Calculated properties

Crystal & Symmetry & System & Theory & Remark & Result & experimental value \\
\hline
ZnCuSe2 & R3m & (11-20) slab, 4.0 Å thick film & r2SCAN+D3(BJ) & doubtful: it includes the strain energy of another functional's geometry & surface energy per unit area 0.5 J/m^2 & - \\
Rb5H4Cl & I4/mmm & (001) surface, 6.2 Å film & DFT (r2SCAN) & - & VBM depth below vacuum 3.8 eV & - \\
NbTaLi2O6 & R3 & V_{Nb}⁰ defect, 40-atom supercell & DFT (LDA) & - & net spin magnetisation per cell 4.999 Bohr magnetons; largest local spin magnetic moment μ_spin 0.781 Bohr magnetons & - \\
cubic perovskite PbCsF3 & - & - & PET-MAD-S 1.6 (machine-learned potential) & - & longitudinal acoustic velocity (polycrystalline average) 3.347 km s⁻¹; S-wave velocity of the polycrystalline material 1.691 km s⁻¹; Debye temperature from elastic constants 199.8 K & - \\
SnSiO4 & P2_12_12 & (010) slab, 4.9 Å thick film & DFT (r2SCAN) & - & electron affinity (EA) 4.8 eV & - \\
Ga2PSb & P3m1 & (11-20) slab, 8.1 Å thick film & DFT (PBEsol) & - & electron affinity (EA) 4.0 eV & - \\
PbZn & Pm-3m & - & DFT (PBE) & - & a 3.660 Å; density 9.231 g/cc; average nearest-neighbour interatomic distance 3.170 Å; min. internuclear distance 3.170 Å & - \\
rock-salt YN & - & (110) slab, 6.9 Å thick film & DFT (PBE) & - & calculated bandgap 1.0 eV & bulk YN (Fm-3m): band gap = 1.5 eV \\
SnMgSb2 & R3m & B_{Sn} defect, 1 in every 7 substituted & DFT (r2SCAN) & - & a 4.533 Å; lattice parameter c 22.45 Å; mean dopant-site bond length (CN = 4) 2.366 Å; volume change per atom -4.371 % & - \\
VWO4 & Cmmm & (010) slab, 13.7 Å thick film & DFT (PBE) & - & D(E) averaged from about 0.2 eV below to about 0.2 eV above E_F 0.480 states/eV per atom; spin polarization P close to the Fermi level 49.12 %; largest local spin magnetic moment μ_spin 1.755 Bohr magnetons & - \\
NbTiSr2O6 & I4/m & - & DFT (PBE) & - & V/N 13 Å³/atom & - \\
MgGeN2 & P3m1 & (11-20) surface, 9.6 Å film & HSE06@PBE & - & calculated bandgap 2.1 eV & MgGeN2 (Pna21): band gap = 4.28 eV (film, optical transmittance) \\
Te & P4/mmm & - & PET-OMAD-S (machine-learned potential) & - & V/N 31 Å³/atom & Te (P3121): volume = 33.99 Å³/atom (diffraction) \\
β-InSe & - & nanosheet, 1-layer & r2SCAN+D3(BJ) & without LO-TO splitting & ω_max(Γ) 229 cm⁻¹ & - \\
Al5CuNbTi & P4/mmm & - & DFT (LDA) & - & D(E) averaged from about 0.4 eV below to about 0.4 eV above E_F 0.708 states/eV per atom & - \\
GeSi2N4 & P2_1/m & V_{Si}⁰ defect (site 2 of 2), 28-atom supercell & SCAN & - & calculated largest energy gap near the Fermi level 2.403 eV; calculated HOMO-LUMO gap 0.000 eV & - \\
orthorhombic GeS & Pnma & nanosheet, 1-layer & rev-vdW-DF2 & - & average nearest-neighbour interatomic distance 2.415 Å; distance between the outermost atomic planes 2.577 Å; a 3.676 Å; b 4.320 Å & - \\
Hg6S3Se2Te & P3m1 & V_{S}⁰ defect (site 3 of 3), 36-atom supercell & DFT (PBE) & - & mean radial displacement of the defect's first coordination shell (positive outward) 0.041 Å; maximum host-atom displacement 1.690 Å & - \\
AlScY2O6 & R-3 & V_{Al}⁰ defect, 40-atom supercell, referenced to the pure elements & DFT (PBEsol) & - & ΔE_f 12.2 eV & - \\
ZnMgO2 & P-6m2 & (11-20) slab, 7.0 Å thick film & MACE-MPA-0 (machine-learned potential) & - & surface energy per unit area 1.0 J/m^2 & - \\
Ga & Cmce & (010) surface, 19.1 Å film & DFT (PBEsol) & - & calculated bandgap 0.0 eV & bulk Ga (Cmce): band gap = 0 eV (a metal, no gap) \\
TlAgTiMg & - & thin (110)-oriented layer, ca. 10 Å thick, outermost thallium exchanged for gallium & DFT (PBE) & - & average nearest-neighbour interatomic distance 2.818 Å; distance between the outermost atomic planes 7.535 Å; nearest-neighbor distance between a substituted site and the rest of the film 2.746 Å & - \\
SnGeSi8 & R3m & Ga_{Sn} defect, 1 in every 4 substituted & DFT (PBE) & doubtful: the moment doesn't fit the electron count, so bands are partly filled on this k-mesh & net spin magnetisation per cell 0.555 Bohr magnetons; largest local spin magnetic moment μ_spin 0.037 Bohr magnetons & - \\
BiSbSe3 & Pnma & (100) slab, 5.8 Å thick film & DFT (r2SCAN) & - & electron affinity (EA) 4.4 eV & - \\
ZnPt3O6 & Cmmm & Co_{Pt} defect (6-fold site), 1 in every 12 substituted & DFT (PBE) & - & a 7.195 Å; b 10.02 Å; lattice parameter c 3.151 Å; mean dopant-site bond length (CN = 6) 1.947 Å; volume change per atom -1.782 % & - \\
LiCsS & P6_3/mmc & - & rSCAN & - & calculated lowest direct bandgap 2.695 eV & - \\
InGaO3 & R3c & Cd substituting for In, 25% Cd & DFT (PBEsol) & - & a 5.280 Å; lattice parameter c 13.83 Å; mean dopant-site bond length (CN = 6) 2.259 Å; volume change per atom 0.592 % & - \\
ScGaO3 & Cm & Ga_{Sc}⁰ defect (6-fold site), 30-atom supercell & PBE0+D3(BJ)-ATM & - & calculated largest energy gap near the Fermi level 4.977 eV; calculated HOMO-LUMO gap 4.977 eV & - \\
Pd & - & (311) film, about 10 Å thick, with Cu for the outermost Pd & DFT (PBE) & - & D(E) averaged from about 0.2 eV below to about 0.2 eV above E_F 1.641 states/eV per atom & - \\
Al2RhIr & P4/mmm & (110) slab, 6.3 Å thick film & DFT (LDA) & - & WF 5.1 eV & - \\
Cu & - & thin (111)-oriented layer, ca. 8 Å thick, outermost copper exchanged for aluminum & LDA (VWN) & - & calculated bandgap 0.0 eV & - \\
La3InC & Pm-3m & neutral C vacancy, 40-atom cell, from the pure elements & DFT (PBE) & doubtful: it includes the strain energy of another functional's geometry & ΔE_f 0.1 eV & - \\